Simulation summary

- ordered Si1.5Ge0.5Ta (F222, no. 22): DFT-r2SCAN a-axis lattice constant 3.113 Å, cell parameter along the b axis 4.934 Å, c lattice constant 25.46 Å, density ρ 8.810 g/cm^3, average distance from each atom to its closest neighbor 2.528 Å
- Mg2SnSiN4 (I-4, no. 82): DFT-PBE a-axis lattice constant 4.738 Å, c lattice constant 8.889 Å, density ρ 4.184 g/cm^3, average distance from each atom to its closest neighbor 1.897 Å, min. Si–1NN distance 1.775 Å, maximum distance from Si to its first-shell neighbors 1.775 Å
- hcp rhenium (P6_3/mmc, no. 194): DFT-PBE a-axis lattice constant 2.773 Å, c lattice constant 4.480 Å, density ρ 20.73 g/cm^3, average distance from each atom to its closest neighbor 2.753 Å, min. Re–1NN distance 2.753 Å, maximum distance from Re to its first-shell neighbors 2.773 Å; vs experiment: a = 2.76, c = 4.458 Å (293 K), density = 21.1 g/cm³ (hcp)
- Ru4Co3 (R-3m): DFT-PBEsol a-axis lattice constant 2.598 Å, c lattice constant 43.63 Å, density ρ 11.35 g/cm^3, average distance from each atom to its closest neighbor 2.548 Å
- IrAgCdSn (P2_1, no. 4), +1.6% isotropic strain within the (100) plane: DFT-PBE a-axis lattice constant 5.170 Å, cell parameter along the b axis 5.464 Å, c lattice constant 5.631 Å, density ρ 11.22 g/cm^3, average distance from each atom to its closest neighbor 2.731 Å, min. Ag–1NN distance 2.765 Å
- Janus PtSSe (P3m1, no. 156): PBE+D3(BJ) a-axis lattice constant 3.677 Å, c lattice constant 4.702 Å, density ρ 9.231 g/cm^3, average distance from each atom to its closest neighbor 2.450 Å, min. Pt–1NN distance 2.428 Å, maximum distance from Pt to its first-shell neighbors 2.496 Å
- Sc2InAlO6 (R3): DFT-r2SCAN a-axis lattice constant 5.257 Å, c lattice constant 13.87 Å, density ρ 4.918 g/cm^3, average distance from each atom to its closest neighbor 1.982 Å, min. Sc–1NN distance 2.046 Å, maximum distance from Sc to its first-shell neighbors 2.202 Å
- CdBi5 (P-62m), at 6 GPa: DFT-PBEsol a-axis lattice constant 5.824 Å, c lattice constant 5.448 Å, density ρ 12.01 g/cm^3, average distance from each atom to its closest neighbor 3.254 Å, average nearest-neighbor distance at the 12-coordinate Cd site 3.323 Å
- MnFePtCo (Pmmm, no. 47), +0.5% isotropic strain within the (100) plane: DFT-PBEsol a-axis lattice constant 3.672 Å, cell parameter along the b axis 3.678 Å, c lattice constant 7.150 Å, density ρ 12.55 g/cm^3, average distance from each atom to its closest neighbor 2.562 Å, min. Mn–1NN distance 2.562 Å
- ZrTiMo4N6 (P-3m1, no. 164), +0.75% isotropic strain within the (0001) plane: DFT-PBEsol a-axis lattice constant 2.885 Å, c lattice constant 16.94 Å, density ρ 8.252 g/cm^3, average distance from each atom to its closest neighbor 2.162 Å, min. Ti–1NN distance 2.130 Å, maximum distance from Ti to its first-shell neighbors 2.130 Å
- Cr3SnO8 (C2/m), at 9 GPa: DFT-PBEsol a-axis lattice constant 8.719 Å, cell parameter along the b axis 5.929 Å, c lattice constant 4.481 Å, density ρ 5.774 g/cm^3, average distance from each atom to its closest neighbor 1.877 Å, min. Sn–1NN distance 2.001 Å
- ordered In0.5Al0.5N (Cm, no. 8): DFT-r2SCAN a-axis lattice constant 12.19 Å, cell parameter along the b axis 3.306 Å, c lattice constant 7.920 Å, density ρ 5.489 g/cm^3, average distance from each atom to its closest neighbor 1.954 Å, conventional unit cell angle β 105.1 degrees
- In4N3As (Pmm2): DFT-r2SCAN a-axis lattice constant 3.696 Å, cell parameter along the b axis 7.538 Å, c lattice constant 5.230 Å, density ρ 6.567 g/cm^3, average distance from each atom to its closest neighbor 2.236 Å
- ordered Sn0.5Ge0.5O2 (Cmmm, no. 65): DFT-PBEsol a-axis lattice constant 6.450 Å, cell parameter along the b axis 6.562 Å, c lattice constant 3.060 Å, density ρ 6.547 g/cm^3, average distance from each atom to its closest neighbor 1.929 Å, min. O–1NN distance 1.883 Å
- MgCdSSe (R3m, no. 160): DFT-PBEsol a-axis lattice constant 4.163 Å, c lattice constant 20.27 Å, density ρ 4.055 g/cm^3, average distance from each atom to its closest neighbor 2.494 Å, min. S–1NN distance 2.440 Å, maximum distance from S to its first-shell neighbors 2.542 Å
- tungsten diphosphide (C2/m, no. 12), +2% isotropic strain within the (100) plane: DFT-PBEsol a-axis lattice constant 8.432 Å, cell parameter along the b axis 3.212 Å, c lattice constant 7.602 Å, density ρ 9.162 g/cm^3, average distance from each atom to its closest neighbor 2.391 Å, min. P–1NN distance 2.192 Å; vs experiment: WP2 (alpha, monoclinic OsGe2-type, C2/m): a = 8.49, b = 3.162, c = 7.456 Å (single crystal, single-crystal X-ray diffraction, on the paper's own axes); unstrained WP2 (α, C2/m): density = 9.3 g/cm³